Computed values

* trigonal TlPbSnTe3 in P3m1: r²SCAN+rVV10 computed E_gap 0.00 eV
* orthorhombic InAl2N3 in Cmc2_1: DFT-HSE06 computed E_gap 3.54 eV
* CsAuI2Br in I4/mmm: r²SCAN+rVV10 computed E_gap 0.52 eV
* tetragonal LaZnPO in P4/nmm: GW (G₀W₀@r²SCAN) computed E_gap 1.67 eV [experiment: band gap 1.5 eV (approximate)]
* NaGe2H2(OH) in R-3m: DFT-HSE06 computed E_gap 1.94 eV
* triclinic Ca2BeSi3N6 in P1: DFT-HSE06 computed E_gap 4.59 eV
* hexagonal K2SiF6 in P63mc: DFT-HSE06 computed E_gap 9.97 eV [experiment: K2SiF6 (Fm-3m): optical gap 9.6 eV (powder, 7.3 K, exciton peak in synchrotron VUV luminescence excitation spectrum)]
* Ba2SrNbO5(OH) in Cm: DD-r²SCANH with spin-orbit coupling computed E_gap 6.13 eV
* Li2Pt in P-3m1: DFT-r2SCAN computed E_gap 0.00 eV
* rhombohedral antimony tribromide in R3c: r²SCAN+D3 computed E_gap 2.54 eV
* hexagonal Si10N13 in P-6: DFT-HSE06 computed E_gap 5.30 eV [experiment: SiN1.3 (alloy, amorphous): optical gap 4.65 eV (film, LPCVD at 830 C, as-deposited, ellipsometry)]
* tetragonal RaHfS3 in I4/mcm: DFT-r2SCAN computed E_gap 1.36 eV
* tetragonal palladium(II) oxychloride in I4_1/amd: DD-r²SCANH with spin-orbit coupling computed E_gap 2.55 eV
* trigonal KNa2Bi3F12 in P3: G0W0 with spin-orbit coupling computed E_gap 6.74 eV
* In2Te2BrCl in Pm: DFT-HSE06 computed E_gap 2.15 eV
* orthorhombic antimony(III) oxyfluoride in P2_12_12_1: G0W0 with spin-orbit coupling computed E_gap 5.56 eV